Calculated properties

compound & symmetry & functional & remark & V/N [A^3/atom] & measured \\
\hline
L12 TaCo₃ & Pm3̄m & DFT-PBEsol & - & 12 & volume 12.36 Å³/atom (diffraction) \\
ZrNbFeCo3 & R3m & DFT-PBEsol & - & 13 & - \\
ZnPbAsSb & I2₁2₁2₁ & DFT (LDA) & - & 29 & - \\
CuMnGaS₃ & P1 & PET-OMat-S (machine-learned potential) & - & 20 & - \\
Pd₆AlIn & Fm3̄m & DFT-PBEsol & - & 15 & - \\
Ba₂NiPtGe₆ & Amm2 & DFT-PBEsol & - & 20 & - \\
Mg₄PtCu & I422 & r2SCAN+D3(BJ)-ATM & - & 18 & - \\
Ni₂CuAl₄ & Cm & SevenNet-0 (machine-learned potential) & - & 14 & - \\
V₅FeC₂ & Pmn2₁ & DFT-PBEsol & - & 10 & - \\
Pt₂Ni₃Al₅ & P2/m & PET-OMAD-S (machine-learned potential) & - & 13 & - \\
Cs₂IrClBr₅ & I4mm & DFT-r2SCAN & - & 34 & - \\
Sr₄PdAu₃ & Pmm2 & DFT-r2SCAN & - & 29 & - \\
Mg₃Ir₂RhGa₃ & P6̄2m & DFT-PBEsol & - & 15 & - \\
SrTe2 & C2/c & DFT-PBEsol & - & 35 & - \\
Pd5Ag & P4/mmm & EAM (force field) & - & 15 & - \\
La4CuPdSn8 & Cm & DFT-r2SCAN & - & 27 & - \\
Fe₃Pt₄In & Pmmm & MACE-MPA-0 (machine-learned potential) & - & 15 & - \\
MgLa₂Al & P4/mmm & PET-MAD-S 1.6 (machine-learned potential) & doubtful: it relaxed to a cell whose proportions differ from the given one's by over 8% & 30 & - \\
Sc2Pd2Ge3 & Cmcm & PET-MAD-S 1.6 (machine-learned potential) & - & 18 & - \\
AuInSn & F-43m & DFT-r2SCAN & - & 24 & - \\
Li₄BaAs₂ & R3̄m & SevenNet-l3i5 (machine-learned potential) & - & 21 & - \\
MgZn₂In₂O₆ & Cm & DFT-PBEsol & - & 13 & - \\
Cs₂AgCuCl₆ & I4/mmm & SevenNet-l3i5 (machine-learned potential) & - & 29 & - \\
Cs₂Tl₂Te₂S & P1̄ & PET-OMAD-S (machine-learned potential) & - & 41 & - \\
LiCu₃Cl₄ & I4̄2m & PET-OMAD-S (machine-learned potential) & - & 19 & - \\
V4ZnGeC2 & P-6m2 & DFT-PBEsol & - & 12 & - \\
ScNbFeGe2 & C2/m & MACE-MPA-0 (machine-learned potential) & - & 16 & - \\
SnPb₂TeO₄Br₂ & Amm2 & DFT-PBEsol & - & 20 & - \\
Sc₂Co₂RhSn₂ & Cm & DFT-PBEsol & - & 17 & - \\
TiIrRh₂ & P4/mmm & optPBE-vdW & - & 14 & - \\
CdSbP & C2 & PET-OMAD-S (machine-learned potential) & - & 26 & - \\
V₃C & Cmcm & PET-MAD-S 1.6 (machine-learned potential) & - & 11 & - \\